{"formula": "wolframite-type MnMoO₄", "sg": "P2/c", "xc": "PBE+U", "remark": "in its own antiferromagnetic order", "net magnetic moment [μB/atom]": 0.00}
{"formula": "CdCl2-type MnCl₂", "xc": "vdW-DF-cx", "remark": "in its own antiferromagnetic order", "net magnetic moment [μB/atom]": 0.00}
{"formula": "calcite-type VBO₃", "observed": "saturation moment per atom 0.362 μB (single crystal, static magnetisation)", "xc": "optB88-vdW", "net magnetic moment [μB/atom]": 0.40}
{"formula": "stannite Cu₂CoSnS₄", "xc": "r²SCAN+D4", "remark": "in its own antiferromagnetic order", "net magnetic moment [μB/atom]": 0.00}
{"formula": "orthorhombic CePt", "sg": "Cmcm", "xc": "AM05", "net magnetic moment [μB/atom]": 0.20}
{"formula": "cubic V₃Si", "xc": "HSE06+D3", "net magnetic moment [μB/atom]": 0.23}
{"formula": "monoclinic WAl₄", "sg": "Cm", "xc": "vdW-DF3-opt2", "net magnetic moment [μB/atom]": 0.00}
{"formula": "hexagonal LuCo₃B₂", "sg": "P6/mmm", "xc": "AM05", "net magnetic moment [μB/atom]": 0.00}
{"formula": "cubic ZrIr", "sg": "Pm-3m", "xc": "HSE06+D3", "net magnetic moment [μB/atom]": 0.20}
{"formula": "fcc Ca", "xc": "vdW-DF2", "net magnetic moment [μB/atom]": 0.00}
{"formula": "cubic GdIr₂", "sg": "Fd-3m", "observed": "saturation moment per atom 2.28 μB (cubic Laves)", "xc": "B3LYP", "net magnetic moment [μB/atom]": 2.35}
{"formula": "hausmannite (Mn₃O₄)", "observed": "saturation moment per atom 0.264 μB (body-centred tetragonal)", "xc": "HSEsol", "remark": "in its own antiferromagnetic order", "net magnetic moment [μB/atom]": 0.00}
{"formula": "spinel CdCr₂S₄", "sg": "Fd-3m", "observed": "saturation moment per atom 0.793 μB (spinel, single crystal, 4.2 K, vapor transport grown)", "xc": "revPBE+D3", "remark": "D3 may have made this false", "net magnetic moment [μB/atom]": 0.86}
{"formula": "Ba2Cu3O4Cl2", "sg": "I4/mmm", "xc": "r²SCAN+D3", "net magnetic moment [μB/atom]": 0.09}
{"formula": "monoclinic CuHg(SeO₃)₂", "sg": "P2₁/c", "xc": "DFT (LDA)", "remark": "in its own antiferromagnetic order", "net magnetic moment [μB/atom]": 0.00}
{"formula": "tetragonal Mn₂B", "xc": "DFT (r2SCAN)", "net magnetic moment [μB/atom]": 0.02}